Simulation summary

TPSS gives tetragonal intermetallic Rh₂NiGa₃ [P4/mmm, No. 123] an average DOS within approximately ±0.4 eV of the Fermi level of 0.455 states/eV per atom. DFT-PBEsol gives I substituting for Se (site 2 of 3) in MgSn4Se5 [C2/m] (1 in 15) an average DOS within approximately ±0.4 eV of the Fermi level of 0.161 states/eV per atom. vdW-DF-cx predicts that the (001) surface of orthorhombic scandium silver selenide (ScAgSe₂) [P2₁2₁2₁, No. 19] (19.6 Å slab) has an ionisation energy of 5.72 eV. DFT-HSE06 predicts that the neutral Agᵢ defect in monoclinic cesium rubidium silver antimonide (CsRbAgSb) [P2₁/m, No. 11] (periodic cell with 32 atoms) (remark: doubtful: the cell, or its vacuum, may be too small for this result) has a computed widest band gap in the vicinity of the Fermi level of 1.353 eV. DFT-HSE06 predicts that Br substituting for Se (site 3 of 3) in Sc5TeSe5 [P-1] (1 in 15) has an average DOS within approximately ±0.4 eV of the Fermi level of 0.370 states/eV per atom. DFT-PBEsol gives the (100) surface of tetragonal strontium cobalt nitride (SrCo₂N₂) [I4/mcm, No. 140] (12.0 Å slab) a surface energy σ of 2.22 J/m2. WC predicts that AgIn2AsSe2 [I-4m2] (remark: doubtful: it includes the strain energy of another functional's geometry) has a formation energy from the elements of -0.30 eV/atom. DFT-HSE06 gives the neutral V_{Ta} defect in tetragonal intermetallic Ta₄Nb [I4/m, No. 87] (periodic cell with 25 atoms) an average DOS within approximately ±0.4 eV of the Fermi level of 1.075 states/eV per atom. DFT-PBEsol predicts that orthorhombic mercury zinc telluride (HgZnTe₂) [Pna2₁, No. 33] has a volume of 31.0 Å³/atom. DFT-HSE06 gives a monoclinic Sr₂Bi₂O₂Se₃(010) slab [C2/m, No. 12] (4.1 Å slab) a computed energy gap of 3.08 eV. DFT-HSE06 gives the Pt_{Zn} defect in stannite Cu₂ZnGeSe₄ [I4̄2m, No. 121] (substitution level 1/4) (remark: doubtful: the cell isn't fully relaxed) a computed widest band gap in the vicinity of the Fermi level of 0.281 eV and a computed energy gap between occupied and unoccupied states of 0.000 eV. In the lab, undoped Cu2ZnGeSe4 (I-4) shows a band gap of 1.38 eV (powder, diffuse reflectance). DFT-r2SCAN predicts that a rhombohedral Ga₃Al₂N₃P₂(112̄0) slab [R3m, No. 160] (6.8 Å slab) has a computed minimum direct band gap of 1.338 eV.